orthorhombic YbFO; DFT-r2SCAN (remark: in its own antiferromagnetic order); magnetization M 0.0 μ_B/atom; vs experimental value: saturation moment per atom 0.009 μB (orthoferrite, in a saturating field, weak ferromagnetic moment of canted antiferromagnet)
Yb2Ni12P7 (P-6); HSE06+D3; magnetization M 0.1 μ_B/atom
monoclinic intermetallic WAl$_{4}$ (Cm, #8); rev-vdW-DF2; magnetization M 0.0 μ_B/atom
cubic intermetallic ThRh$_{3}$ (Pm$\bar{3}$m, #221); r²SCAN+rVV10; magnetization M 0.0 μ_B/atom
corundum-type Co$_{4}$Nb$_{2}$O$_{9}$; r²SCAN+rVV10 (remark: in its own antiferromagnetic order); magnetization M 0.0 μ_B/atom
B2 YIr (Pm$\bar{3}$m, #221); vdW-DF2; magnetization M 0.0 μ_B/atom
Gd3Ga5O12 (Ia-3d); HSEsol (remark: in its own antiferromagnetic order); magnetization M 0.0 μ_B/atom
NdFeO3 (Pnma); r²SCAN0 (remark: in its own antiferromagnetic order; 4f moments left out); magnetization M 0.0 μ_B/atom
rock salt vanadium(II) oxide; rev-vdW-DF2 (remark: in its own antiferromagnetic order); magnetization M 0.0 μ_B/atom
FeBr2 (P-3m1); PBE+U (remark: in its own antiferromagnetic order); magnetization M 0.0 μ_B/atom; vs experimental value: saturation moment per atom 1.416 μB (in a saturating field, 4.2 K, magnetization above the metamagnetic transition at 3.15 T)
tetragonal Ce$_{8}$Sb$_{2}$S$_{15}$ (I4$_{1}$cd, #110); DFT (LDA); magnetization M 0.3 μ_B/atom
spinel MnV$_{2}$O$_{4}$; LAK; magnetization M 0.4 μ_B/atom; vs experimental value: saturation moment per atom 0.3 μB (spinel, 4.2 K)